DFT results

MgAl2O4 spinel (space group Fd-3m), temperature: 300 by DFT (r2SCAN) → largest principal value of the lattice thermal conductivity tensor at 300 K calculated with the r²SCAN functional 35.79 W/(m·K), κL (avg., isotopically pure, 300 K, r2SCAN-BTE) 36.23 W/(m·K), four-phonon contribution to the total scattering rate of heat-carrying phonons at 300 K (BTE, r2SCAN) 2.7 %, phonon mean free path at 50% cumulative lattice thermal conductivity at 300 K (BTE, r2SCAN) 87.2 nm, lattice contribution to the thermal conductivity along a at 300 K (Boltzmann transport, r2SCAN functional) 35.79 W/(m·K), b-axis lattice thermal conductivity at 300 K from the Boltzmann transport equation with r2SCAN 35.79 W/(m·K) [measured: thermal conductivity 15 W/(m K) (ceramic)]
lanthanum zinc silicide (La6ZnSi2) (space group P-62m) by DFT (r2SCAN) → shear modulus μ 20 GPa, modulus of elasticity 53 GPa
copper nickel oxide (CuNi3O6) (space group Cmmm) by r²SCANh → max. atomic moment 0.74 Bohr magnetons, spontaneous magnetization 0.13 T
calcium zinc arsenide (CaZn2As2) (space group P-3m1), carriers: electrons by hybrid DFT (HSE06) → HSE06 electron effective mass along the lightest direction 0.14 mₑ, maximum eigenvalue of the electron effective mass tensor at the HSE06 level 2.37 mₑ, assured HSE06 electron DOS effective mass 0.36 mₑ, Nv*K* (electrons, HSE06) 2.7, assured HSE06 conduction-band complexity factor 2.5, HSE06 minimum direct CB1–CB2 splitting near the CBM 0.53 eV
alpha-PbO2-type SnO2 (space group Pbcn) by r²SCANh → heat of formation -1.85 eV atom⁻¹ [measured: SnO2 (cassiterite, P42/mnm): formation enthalpy -581 kJ/mol (298 K)]
beta-PbO (space group Pbcm) by HSE06 with spin-orbit coupling → calculated bandgap 2.85 eV [measured: band gap 2.7 eV (at an unstated temperature)]
iron cobalt silicide (Fe8Co2Si) (space group C2/m) by DFT (r2SCAN) → shear modulus μ 87 GPa, modulus of elasticity 226 GPa
lanthanum zinc manganese oxide (La2ZnMnO6) (space group R-3), (10-14) surface by DFT (r2SCAN) → ionisation energy 6.05 eV